Simulation summary

Ti3Co3Al in Cmcm
functional: anisotropic Eliashberg theory in r2SCAN
anisotropic Migdal–Eliashberg critical temperature Tc calculated with r²SCAN: 0.5 K

cubic InTiFe2 in Fm-3m
functional: revTPSS
magnetic moment: 0.22 Bohr magnetons per atom

cubic AlPtSc4 in F-43m, compare: mixture
functional: PBEsol against the same mixture relaxed again
PBEsol energy relative to the mixture of competing phases: 13 meV atom⁻¹

Co3Al2Si in P-3m1, (01-12) surface
functional: r²SCAN
surface energy σ: 2.08 J/m²

MoAlSi in I4mm
functional: r2SCAN+rVV10
magnetic moment: 0.00 Bohr magnetons per atom

Ta5W in C2/m
functional: r²SCAN
magnetic moment: 0.00 Bohr magnetons per atom

tetragonal SnMgCu2S4 in I-42m
functional: Boltzmann equation in r2SCAN
relative coherence contribution to the lattice thermal conductivity at 300 K (BTE, r2SCAN): 2.49 %
highest-to-lowest directional ratio of lattice thermal conductivity κl at 300 K obtained by solving the BTE with r2SCAN force constants: 1.11
r2SCAN BTE phonon thermal conductivity κph in the direction of poorest heat conduction at 300 K: 5.36 W/m-K
mean relative phonon linewidth at 300 K (BTE, r2SCAN): 3.36 %
direction-averaged lattice contribution to the thermal conductivity at 300 K from Boltzmann transport theory at the r2SCAN level: 5.75 W/m-K
r2SCAN orientationally averaged lattice thermal conductivity κ_lat for 20 nm grains at 300 K: 1.34 W/m-K

hexagonal Sn3BaO4 in P-62c
functional: r2SCAN+rVV10
energy separation to the next conduction band at the CBM: 0.10 eV
minimum energy spacing between the highest and second-highest valence bands near the band edge: 0.00 eV
smallest principal effective mass of holes: 1.07 m₀
highest hole effective mass in any crystal direction: 1.18 m₀
absolute VBM offset between spin channels: 0.00 eV
energy separation between the highest and second-highest valence bands at the VBM k-point: 0.00 eV

ScIn3S6 in R3
functional: r2SCAN+rVV10
calculated electronic band gap: 1.89 eV

CaZn2O3 in Cmc21
functional: r²SCAN
electronic dielectric permittivity εel (r2SCAN meta-GGA): 3.71

hexagonal Co6ScGe6(0001) slab in P6/mmm
functional: r²SCAN
electron work function: 5.02 eV

hexagonal Sn6Mn6Sc in P6/mmm
functional: r2SCAN+DMFT at 600 K with a fixed double counting, paramagnetic, with an assumed rate for phonons
DMFT resistivity at 600 K: 227 μΩ cm
S(600 K) from paramagnetic DMFT: -3 μV K⁻¹

double perovskite BiNdSr2O6
functional: r²SCAN
heat of formation: -2.59 eV atom⁻¹

hexagonal PtHoAs in P6_3/mmc
functional: r²SCAN
remark: 4f moments left out
magnetic moment: 0.00 Bohr magnetons per atom

orthorhombic Y2SrO4 in Pnma
functional: Slack's formula on r2SCAN's elastic constants
phonon thermal conductivity at T = 300 K (Slack model): 6.1 W/m-K
experiment: thermal conductivity 7.6 W/(m K) (polycrystal, 99% dense, 300 K, laser flash with DSC heat capacity)

monoclinic Nb10C7(130) slab in C2/m
functional: r²SCAN
electron work function: 3.20 eV

monoclinic ErLiO2(10-1) slab
functional: r²SCAN
remark: 4f levels left out
ionization energy: 5.25 eV

orthorhombic FeMo5V6 in Immm
functional: r²SCAN
bulk modulus B0: 215 GPa

tetragonal Nb2La3N6 in I4/mmm
functional: r2SCAN, for the best-conducting or the mean polarisation
remark: above a zero of ε1 at 1.12 eV that is too damped to count
lowest plasmon energy for the most conductive or the average polarisation: 12.98 eV

cubic Sn2Ga3Ca3O12 in Ia-3d
functional: r²SCAN
calculated electronic band gap: 0.00 eV

cubic BiNaTe2 in Fd-3m
functional: r2SCAN+rVV10
wavenumber of the softest optical phonon: 33 cm-1
highest optical phonon frequency for q → 0 including the nonanalytic term: 164 cm-1

jacobsite (Fe2MnO4), (100) surface
functional: r2SCAN+U
ionization energy: 5.17 eV

CuNbO3F in P-1
functional: r2SCAN+U
density: 5.35 g/cc
signed distance to the hull of all other phases (positive above): 40 meV atom⁻¹

orthorhombic RuCoMn6 in Cmmm
functional: r²SCAN
volume: 13.5 Å³/atom